{"compound": "NaLi2AsO4", "space_group": "#31", "system": "N on the O site (site 2 of 3), 1 in 16", "method": "DFT-HSE06", "substitution energy [eV]": 5.2}
{"compound": "CaPtH4(001) surface", "space_group": "#71", "system": "10.2 Å film", "method": "DFT-r2SCAN", "valence band maximum below the vacuum level [eV]": 6.3}
{"compound": "Hf4GeC2P", "space_group": "P-6m2", "method": "DFT-PBEsol", "formation energy from the elements [eV atom⁻¹]": -1.0}
{"compound": "Zr5Pb3As", "space_group": "P63/mcm", "system": "neutral Pb vacancy, 36-atom cell", "method": "MVS", "near-Fermi-level density of states (DOS, window half-width ≈ 0.4 eV) [states/eV per atom]": 0.573}
{"compound": "BaYCo2O5", "space_group": "#123", "method": "DFT-r2SCAN", "length of lattice vector a [Å]": 3.889, "lattice constant c [Å]": 7.347, "lab value": "a = 3.891, c = 7.499 Å (diffraction)"}
{"compound": "Y4Zr4Bi3Sb", "space_group": "#38", "method": "PET-OMat-S (machine-learned potential)", "formation energy from the elements [eV atom⁻¹]": -0.6}
{"compound": "wurtzite-stannite Cu2ZnGeS4", "system": "vanadium on the Cu site, 1 in 8", "method": "DFT-HSE06", "computed widest band gap in the vicinity of the Fermi level [eV]": 0.703, "computed HOMO-LUMO energy gap ΔEHL [eV]": 0.443, "total magnetization of the cell [μB]": 4, "highest spin moment of any atom [μB]": 2.703, "lab value": "undoped Cu2ZnGeS4 (orthorhombic, Pmn21): band gap = 2.04 eV"}
{"compound": "KH4F5", "space_group": "I41/a", "method": "revPBE0", "computed widest band gap in the vicinity of the Fermi level [eV]": 10.58, "computed HOMO-LUMO energy gap ΔEHL [eV]": 10.58}